{"compound": "Hg2SeTe", "space_group": "P3m1", "method": "PET-OMat-S (machine-learned potential)", "remark": "without LO-TO splitting", "maximum zone-center phonon frequency (no LO-TO splitting) [cm-1]": 146}
{"compound": "niobium diselenide (NbSe2)", "system": "2D slab", "method": "r2SCAN meta-GGA", "remark": "without LO-TO splitting", "maximum zone-center phonon frequency (no LO-TO splitting) [cm-1]": 295}
{"compound": "Ta4Co7Ag", "space_group": "C2/m", "method": "PET-OMat-S (machine-learned potential)", "remark": "without LO-TO splitting", "maximum zone-center phonon frequency (no LO-TO splitting) [cm-1]": 388}
{"compound": "BaSrTi2O6", "space_group": "Amm2", "system": "-1.5% uniaxial strain along [001]", "method": "DFT (PBEsol)", "remark": "without LO-TO splitting", "maximum zone-center phonon frequency (no LO-TO splitting) [cm-1]": 708}
{"compound": "GeSi3", "space_group": "P-4m2", "system": "-4.5% biaxial strain in the (001) plane, other dimensions held", "method": "DFT (PBEsol)", "remark": "without LO-TO splitting", "maximum zone-center phonon frequency (no LO-TO splitting) [cm-1]": 534, "experiment": "Si0.75Ge0.25 (diamond-type random alloy, Fd-3m): highest zone-centre phonon 502 cm⁻¹ (film, 300 K, Raman scattering)"}
{"compound": "Ge2O8SiSn", "space_group": "Cmmm, no. 65", "method": "MACE-MPA-0+D3(BJ) (machine-learned potential)", "remark": "without LO-TO splitting", "maximum zone-center phonon frequency (no LO-TO splitting) [cm-1]": 839}
{"compound": "wurtzite GeSi", "space_group": "P63mc, no. 186", "system": "-2.4% (0001) biaxial strain", "method": "DFT (PBEsol)", "remark": "without LO-TO splitting", "maximum zone-center phonon frequency (no LO-TO splitting) [cm-1]": 423, "experiment": "Si0.5Ge0.5 (diamond-type random alloy, Fd-3m): highest zone-centre phonon 490 cm⁻¹ (film, 300 K, Raman scattering)"}
{"compound": "BInNSb", "space_group": "R3m, no. 160", "method": "PET-OMat-S (machine-learned potential)", "remark": "without LO-TO splitting", "maximum zone-center phonon frequency (no LO-TO splitting) [cm-1]": 861}